{"formula": "LiCoC4O4", "sg": "P-43m", "case": "2 GPa", "xc": "HSE06 hybrid DFT", "lattice parameter along the a axis [angstrom]": 5.476, "mass per unit volume [g/cm3]": 1.799, "mean distance to the closest neighbouring atom [angstrom]": 1.287, "shortest Co nearest-neighbour distance [angstrom]": 1.716, "longest center-to-vertex distance in the Co coordination polyhedron [angstrom]": 1.716, "volume change [%]": -5.284, "experimental value": "LiCoC4O4 (P-43m) at ambient pressure: a = 5.542 Å (crystal structure determination)"}
{"formula": "EuZnIn", "sg": "Imm2", "case": "under biaxial strain of -0.8% in the (001) plane", "xc": "GGA-PBEsol", "lattice parameter along the a axis [angstrom]": 4.703, "unit-cell parameter b [angstrom]": 7.438, "unit-cell edge length c [angstrom]": 8.091, "mass per unit volume [g/cm3]": 7.795, "mean distance to the closest neighbouring atom [angstrom]": 2.891, "shortest In nearest-neighbour distance [angstrom]": 2.726}
{"formula": "C3H3BrN2O3", "sg": "P2_1/m", "case": "under biaxial strain of +0.5% in the (100) plane", "xc": "HSE06+D3", "lattice parameter along the a axis [angstrom]": 6.797, "unit-cell parameter b [angstrom]": 6.420, "unit-cell edge length c [angstrom]": 7.070, "mass per unit volume [g/cm3]": 2.192, "mean distance to the closest neighbouring atom [angstrom]": 1.270, "shortest O nearest-neighbour distance [angstrom]": 1.221}
{"formula": "TiMo2Al2", "sg": "P4/mbm", "xc": "r2SCAN meta-GGA", "lattice parameter along the a axis [angstrom]": 6.753, "unit-cell edge length c [angstrom]": 3.391, "mass per unit volume [g/cm3]": 6.309, "mean distance to the closest neighbouring atom [angstrom]": 2.527, "shortest Al nearest-neighbour distance [angstrom]": 2.443, "longest center-to-vertex distance in the Al coordination polyhedron [angstrom]": 2.665}
{"formula": "Ge5SnS5Se", "sg": "P3m1", "case": "6 GPa", "xc": "GGA-PBEsol", "lattice parameter along the a axis [angstrom]": 3.732, "unit-cell edge length c [angstrom]": 18.51, "mass per unit volume [g/cm3]": 5.363, "mean distance to the closest neighbouring atom [angstrom]": 2.622, "shortest S nearest-neighbour distance [angstrom]": 2.589, "volume change [%]": -8.269}
{"formula": "NbW2AgAl5", "sg": "C2", "case": "-0.5% biaxial strain in the (100) plane", "xc": "r2SCAN meta-GGA", "lattice parameter along the a axis [angstrom]": 4.493, "unit-cell parameter b [angstrom]": 9.807, "unit-cell edge length c [angstrom]": 6.832, "mass per unit volume [g/cm3]": 8.182, "mean distance to the closest neighbouring atom [angstrom]": 2.621, "shortest Ag nearest-neighbour distance [angstrom]": 2.479}
{"formula": "Nb5CuAl4", "sg": "P4/mmm", "xc": "r2SCAN meta-GGA", "lattice parameter along the a axis [angstrom]": 2.809, "unit-cell edge length c [angstrom]": 20.62, "mass per unit volume [g/cm3]": 6.490, "mean distance to the closest neighbouring atom [angstrom]": 2.794, "shortest Cu nearest-neighbour distance [angstrom]": 2.759, "longest center-to-vertex distance in the Cu coordination polyhedron [angstrom]": 2.809}
{"formula": "C7H5Br2NO2", "sg": "P-1", "xc": "r²SCAN+D3(BJ)", "lattice parameter along the a axis [angstrom]": 4.284, "unit-cell parameter b [angstrom]": 8.678, "unit-cell edge length c [angstrom]": 11.72, "mass per unit volume [g/cm3]": 2.393, "mean distance to the closest neighbouring atom [angstrom]": 1.238, "experimental value": "a = 4.259, b = 8.674, c = 12.083 Å (single crystal, 293 K, single-crystal X-ray diffraction, on the paper's own axes)"}
{"formula": "Rb3ReH6", "sg": "Fm-3m", "xc": "r2SCAN meta-GGA", "lattice parameter along the a axis [angstrom]": 8.877, "mass per unit volume [g/cm3]": 4.261, "mean distance to the closest neighbouring atom [angstrom]": 2.143}
{"formula": "Hf2Nb2WC5", "sg": "R3m", "case": "R3m ordered phase, 20% dissimilar pairs", "xc": "r2SCAN meta-GGA", "lattice parameter along the a axis [angstrom]": 3.194, "unit-cell edge length c [angstrom]": 39.04, "mass per unit volume [g/cm3]": 11.36, "mean distance to the closest neighbouring atom [angstrom]": 2.244}
{"formula": "Sc2TaNbO8", "sg": "Pnc2", "case": "at 12 GPa", "xc": "GGA-PBEsol", "lattice parameter along the a axis [angstrom]": 4.930, "unit-cell parameter b [angstrom]": 4.423, "unit-cell edge length c [angstrom]": 11.93, "mass per unit volume [g/cm3]": 6.276, "mean distance to the closest neighbouring atom [angstrom]": 1.941}
{"formula": "Cd3Zn4S3Te4", "sg": "R3m", "xc": "r2SCAN meta-GGA", "lattice parameter along the a axis [angstrom]": 4.236, "unit-cell edge length c [angstrom]": 73.46, "mass per unit volume [g/cm3]": 5.260, "mean distance to the closest neighbouring atom [angstrom]": 2.531}
{"formula": "Sn3Bi4", "sg": "P-43m", "case": "2 GPa", "xc": "r2SCAN meta-GGA", "lattice parameter along the a axis [angstrom]": 6.310, "mass per unit volume [g/cm3]": 7.878, "mean distance to the closest neighbouring atom [angstrom]": 2.910}
{"formula": "Nd4Co3Ge8", "sg": "Pmm2", "xc": "GGA-PBE", "lattice parameter along the a axis [angstrom]": 4.204, "unit-cell parameter b [angstrom]": 4.256, "unit-cell edge length c [angstrom]": 16.52}
{"formula": "In2TiSe3", "sg": "P21/m", "xc": "r²SCAN+rVV10", "lattice parameter along the a axis [angstrom]": 7.752, "unit-cell parameter b [angstrom]": 3.737, "unit-cell edge length c [angstrom]": 10.30, "mass per unit volume [g/cm3]": 5.772, "mean distance to the closest neighbouring atom [angstrom]": 2.692, "conventional-cell β [degrees]": 97.42}
{"formula": "In2AlN3", "sg": "P3m1", "xc": "r2SCAN meta-GGA", "lattice parameter along the a axis [angstrom]": 3.390, "unit-cell edge length c [angstrom]": 16.69, "mass per unit volume [g/cm3]": 5.970, "mean distance to the closest neighbouring atom [angstrom]": 2.017, "shortest N nearest-neighbour distance [angstrom]": 1.861, "longest center-to-vertex distance in the N coordination polyhedron [angstrom]": 2.190}
{"formula": "Ba3SnS4", "sg": "Pmm2", "xc": "r2SCAN meta-GGA", "lattice parameter along the a axis [angstrom]": 4.439, "unit-cell parameter b [angstrom]": 12.38, "unit-cell edge length c [angstrom]": 4.563, "mass per unit volume [g/cm3]": 4.362, "mean distance to the closest neighbouring atom [angstrom]": 2.990}
{"formula": "cesium tetrafluoroarsenite", "sg": "C2", "xc": "r2SCAN meta-GGA", "lattice parameter along the a axis [angstrom]": 8.367, "unit-cell parameter b [angstrom]": 4.929, "unit-cell edge length c [angstrom]": 6.764, "mass per unit volume [g/cm3]": 3.732, "mean distance to the closest neighbouring atom [angstrom]": 2.029, "conventional-cell β [degrees]": 115.1}
{"formula": "Ga2NAs", "sg": "R3m", "case": "under biaxial strain of +1.6% in the (0001) plane", "xc": "r2SCAN meta-GGA", "lattice parameter along the a axis [angstrom]": 3.652, "unit-cell edge length c [angstrom]": 17.85, "mass per unit volume [g/cm3]": 5.518, "mean distance to the closest neighbouring atom [angstrom]": 2.106, "shortest N nearest-neighbour distance [angstrom]": 1.950, "longest center-to-vertex distance in the N coordination polyhedron [angstrom]": 2.174}
{"formula": "InSeCl7", "sg": "P1", "case": "1 GPa", "xc": "HSE06+D3", "lattice parameter along the a axis [angstrom]": 6.385, "unit-cell parameter b [angstrom]": 8.247, "unit-cell edge length c [angstrom]": 9.842, "mass per unit volume [g/cm3]": 2.932, "mean distance to the closest neighbouring atom [angstrom]": 2.260, "shortest In nearest-neighbour distance [angstrom]": 2.315}
{"formula": "Ca4SnTe5", "sg": "I4/mmm", "case": "1.5 GPa", "xc": "r2SCAN meta-GGA", "lattice parameter along the a axis [angstrom]": 4.465, "unit-cell edge length c [angstrom]": 31.68, "mass per unit volume [g/cm3]": 4.823, "mean distance to the closest neighbouring atom [angstrom]": 3.157, "shortest Te nearest-neighbour distance [angstrom]": 3.156, "longest center-to-vertex distance in the Te coordination polyhedron [angstrom]": 3.174}
{"formula": "W2Pb2S5Se3", "sg": "P3m1", "case": "1.5 GPa", "xc": "r²SCAN+rVV10", "lattice parameter along the a axis [angstrom]": 3.547, "unit-cell edge length c [angstrom]": 23.64, "mass per unit volume [g/cm3]": 7.600, "mean distance to the closest neighbouring atom [angstrom]": 2.581, "shortest W nearest-neighbour distance [angstrom]": 2.468, "longest center-to-vertex distance in the W coordination polyhedron [angstrom]": 2.574}
{"formula": "1T-Nb2CS2", "xc": "r²SCAN+D3(BJ)", "lattice parameter along the a axis [angstrom]": 3.272, "unit-cell edge length c [angstrom]": 8.568, "mass per unit volume [g/cm3]": 5.476, "mean distance to the closest neighbouring atom [angstrom]": 2.334, "shortest C nearest-neighbour distance [angstrom]": 2.232, "longest center-to-vertex distance in the C coordination polyhedron [angstrom]": 2.232, "experimental value": "a = 3.269, c = 8.547 Å (diffraction)"}
{"formula": "LaAlSiO", "sg": "P6_3mc", "case": "2.5 GPa", "xc": "HSE06 hybrid DFT", "lattice parameter along the a axis [angstrom]": 4.085, "unit-cell edge length c [angstrom]": 10.60, "mass per unit volume [g/cm3]": 4.552, "mean distance to the closest neighbouring atom [angstrom]": 2.137, "shortest Al nearest-neighbour distance [angstrom]": 1.814, "longest center-to-vertex distance in the Al coordination polyhedron [angstrom]": 1.814}
{"formula": "TiCo2As2", "sg": "P-3m1", "xc": "r2SCAN meta-GGA", "lattice parameter along the a axis [angstrom]": 3.778, "unit-cell edge length c [angstrom]": 5.866, "mass per unit volume [g/cm3]": 7.228, "mean distance to the closest neighbouring atom [angstrom]": 2.337, "shortest Ti nearest-neighbour distance [angstrom]": 2.639, "longest center-to-vertex distance in the Ti coordination polyhedron [angstrom]": 2.639}
{"formula": "Ca2Cu6P5", "sg": "I4/mmm", "case": "under biaxial strain of -1.6% in the (001) plane", "xc": "r2SCAN meta-GGA", "lattice parameter along the a axis [angstrom]": 3.927, "unit-cell edge length c [angstrom]": 24.80, "mass per unit volume [g/cm3]": 5.350, "mean distance to the closest neighbouring atom [angstrom]": 2.422, "shortest P nearest-neighbour distance [angstrom]": 2.251, "longest center-to-vertex distance in the P coordination polyhedron [angstrom]": 2.373, "experimental value": "unstrained Ca2Cu6P5 (tetragonal, single and double Cu-P layers, I4/mmm): a = 4.017, c = 24.663 Å (300 K, powder XRD)"}
{"formula": "ordered SnS1.5Se0.5", "sg": "Fmm2", "case": "12 GPa", "xc": "r²SCAN+D3(BJ)", "lattice parameter along the a axis [angstrom]": 6.458, "unit-cell parameter b [angstrom]": 9.470, "unit-cell edge length c [angstrom]": 7.493, "mass per unit volume [g/cm3]": 5.980, "mean distance to the closest neighbouring atom [angstrom]": 2.460, "mean bond length between the Sn site and its 10 nearest neighbours [angstrom]": 2.880}
{"formula": "Cd2Zn2Se3Te", "sg": "P3m1", "xc": "GGA-PBEsol", "lattice parameter along the a axis [angstrom]": 4.186, "unit-cell edge length c [angstrom]": 13.96, "mass per unit volume [g/cm3]": 5.646, "mean distance to the closest neighbouring atom [angstrom]": 2.546}
{"formula": "Ge5Si4C", "sg": "Imm2", "xc": "r2SCAN meta-GGA", "lattice parameter along the a axis [angstrom]": 3.767, "unit-cell parameter b [angstrom]": 3.767, "unit-cell edge length c [angstrom]": 26.85, "mass per unit volume [g/cm3]": 4.251, "mean distance to the closest neighbouring atom [angstrom]": 2.289, "shortest Ge nearest-neighbour distance [angstrom]": 2.354}
{"formula": "HfVMo2N4", "sg": "P3m1", "case": "under biaxial strain of +0.5% in the (0001) plane", "xc": "r2SCAN meta-GGA", "lattice parameter along the a axis [angstrom]": 2.900, "unit-cell edge length c [angstrom]": 11.18, "mass per unit volume [g/cm3]": 9.734, "mean distance to the closest neighbouring atom [angstrom]": 2.156, "shortest N nearest-neighbour distance [angstrom]": 2.084, "longest center-to-vertex distance in the N coordination polyhedron [angstrom]": 2.254}
{"formula": "NbCo4B2", "sg": "Cmmm", "case": "non-spin-polarized", "xc": "GGA-PBEsol", "lattice parameter along the a axis [angstrom]": 3.356, "unit-cell parameter b [angstrom]": 11.89, "unit-cell edge length c [angstrom]": 3.358, "mass per unit volume [g/cm3]": 8.681, "mean distance to the closest neighbouring atom [angstrom]": 2.054}
{"formula": "YAlO3", "sg": "Pnma", "xc": "HSE06 hybrid DFT", "lattice parameter along the a axis [angstrom]": 5.328, "unit-cell parameter b [angstrom]": 7.359, "unit-cell edge length c [angstrom]": 5.166, "mass per unit volume [g/cm3]": 5.374, "mean distance to the closest neighbouring atom [angstrom]": 1.970, "shortest Al nearest-neighbour distance [angstrom]": 1.897, "experimental value": "a = 3.68 Å (perovskite, pseudocubic one-formula cell, on the paper's own axes), density 5.37 g/cm³ (298 K, Ce-activated)"}